At the r2SCAN level, GeIr3Mn2 in P6_3/mmc (remark: not the ground state) shows an atomic volume of 15 Å3/atom.
At the GFN1-xTB (tight binding) level, AsB3P3Sb in Cm shows an atomic volume of 16 Å3/atom.
According to PET-OMat-S (machine-learned potential), BrI3K2Sn in I4mm has an atomic volume of 49 Å3/atom.
At the r2SCAN level, IrNbSi in Pnma shows an atomic volume of 15 Å3/atom. Experimentally, IrNbSi (Pnma) has a volume of 14.76 Å³/atom (diffraction).
According to MACE-MPA-0 (machine-learned potential), Ge2Ni2PdRh in P4mm (-0.75% strain applied along the [100] axis) has an atomic volume of 14 Å3/atom.
According to PET-MAD-S 1.6 (machine-learned potential), Ga4IrPtSr2 in Amm2 (+0.75% (001) biaxial strain) has an atomic volume of 22 Å3/atom.
At the r2SCAN+rVV10 level, F6NNaRb2 in Fm-3m shows an atomic volume of 14 Å3/atom.
According to HSE06, CoPS (cobalt phosphosulfide) in Pmn2_1 has an atomic volume of 13 Å3/atom.
According to vdW-DF2, P (phosphorus) in R-3m has an atomic volume of 30 Å3/atom. In experiments on P (Cmce), the volume is 19.03 Å³/atom (293 K, diffraction).
According to rVV10, Ne (neon) in Im-3m (+2% (001) biaxial strain) (remark: doubtful: two programs disagree under rVV10) has an atomic volume of 17 Å3/atom.
According to r2SCAN, Ge2Se8SiSn in P-4 (+1% (100) biaxial strain) has an atomic volume of 29 Å3/atom.
According to PBEsol, FeSn in C2/m (spins ferromagnetic) has an atomic volume of 17 Å3/atom. Experimentally, FeSn (P6/mmm) has a volume of 18.15 Å³/atom (diffraction).
At the PBEsol level, AlFe2Pt3 in Cmmm (NM calculation) shows an atomic volume of 13 Å3/atom.
According to r2SCAN, MoRu2Ni in P4/mmm (-0.8% uniaxial strain along [100]) has an atomic volume of 13 Å3/atom.
At the HSE06+D3(BJ) level, C6N4 (tetracyanoethylene) in P2_1/c shows an atomic volume of 16 Å3/atom.
At the PBEsol level, Hf2InP in P63/mmc (-0.75% biaxial strain in the (0001) plane) shows an atomic volume of 20 Å3/atom.